Computed values

r²SCAN gives tetragonal V2Sb [I4/mmm] a N(E_F) of 0.38 per eV per atom. r²SCAN gives hexagonal Ti2SiN [P6_3/mmc] an unscreened intraband plasma energy of 4.94 eV, a minimum Drude plasma frequency over polarization directions of 2.64 eV, a lowest plasmon excitation energy of 16.32 eV, a solar absorptance at zero transmittance of 42 %, a daylight transmittance of a 10 nm film of 22 % and a width of the photon-energy range with hyperbolic dispersion of 0.00 eV. r²SCAN predicts that cubic cobalt diselenide has a bulk modulus B of 92 GPa. r²SCAN gives SrNpN3 [C2/m] a neptunium 6d occupation number per atom of 2.2, a barycentre of the filled part of the Np 6d band referenced to the valence band edge E_v of -3.81 eV, a neptunium 5f occupation number per atom of 3.9, a barycentre of the filled part of the Np 5f band referenced to the valence band edge E_v of -2.22 eV, a nitrogen 2p occupation number per atom of 3.8 and a barycentre of the filled part of the N 2p band referenced to the valence band edge E_v of -2.77 eV. r²SCAN predicts that monoclinic Ba2Mg3H10 [C2/m] has a bulk modulus B of 41 GPa. r²SCAN+rVV10 predicts that monoclinic SnSi2Se6 [C2/c] has an E_f of -0.42 eV atom⁻¹. r²SCAN gives tetragonal Ac2NHTe [I-4m2] a minimum Ac–H interatomic distance of 2.50 Å, a minimum Ac–N interatomic distance of 2.50 Å and a minimum Ac–Te interatomic distance of 3.65 Å. r²SCAN predicts that hexagonal Sc3NiGa3Sn2 [P-62m] has a reflectivity at 450 nm of 52 %, a reflectivity at 550 nm of 50 %, a reflectivity at 633 nm of 51 % and a reflectivity at 650 nm of 52 %. r²SCAN+U predicts that Fr2NaMo3F12 [R-3m] has a local magnetic moment on Mo of 1.70 Bohr magnetons. r²SCAN predicts that TiNi2Ga5 [I4/mmm] has a volume of 13.7 Å³ per atom. r²SCAN predicts that monoclinic Pt3Ga4 [C2/m] (remark: metallic, and in good metals electrons carry most of the heat) has a bulk modulus divided by modulus of rigidity of 3.20, a longitudinal speed of sound of 3.37 km/s, a transverse elastic wave velocity v_t of 1.58 km/s, an average sound velocity of 1.78 km/s, a Debye characteristic temperature of 202 K and a κ_L,min of 0.53 W m-1 K-1. r²SCAN predicts that YCo4Si [P-6m2] has a μ_0M of 0.78 T and a spin polarization P at the Fermi energy of -34 %. In the lab, YCo4Si (alloy, P6/mmm) shows a saturation moment per atom of 0.4491 μB (5 K, SQUID saturation magnetisation). r²SCAN+rVV10 gives hexagonal barium sulfide (BaS) [P6_3/mmc] a m_e* (∥ ab) of 0.73 mₑ and an effective mass of electrons along the crystallographic c axis of 0.43 mₑ. r²SCAN+rVV10 predicts that the 119Sn Mössbauer spectrum of BaPbSn2Cl8 [P-1] has a Sn IS vs. CaSnO3 or SnO2 of 3.94 mm/s, a quadrupolar splitting for Sn of 0.83 mm/s, a principal EFG component V_zz at the Sn site of -9.87 ×10²¹ V/m² and an electric field gradient asymmetry η at the tin nucleus of 0.31. r²SCAN predicts that tetragonal FePd6Pt2 [P4_2/mnm] has an iron 3d occupation number per atom of 6.3, an E_F-referenced center of mass of the occupied Fe 3d partial DOS of -4.05 eV, a palladium 4d occupation number per atom of 9.3, an E_F-referenced center of mass of the occupied Pd 4d partial DOS of -2.80 eV, a platinum 5d occupation number per atom of 9.0 and an E_F-referenced center of mass of the occupied Pt 5d partial DOS of -3.11 eV. r²SCAN gives rhombohedral Cu3GaCr8Se16 [R3m] a minimum Cu–Se interatomic distance of 2.38 Å, a minimum Ga–Se interatomic distance of 2.43 Å and a minimum Cr–Se interatomic distance of 2.50 Å.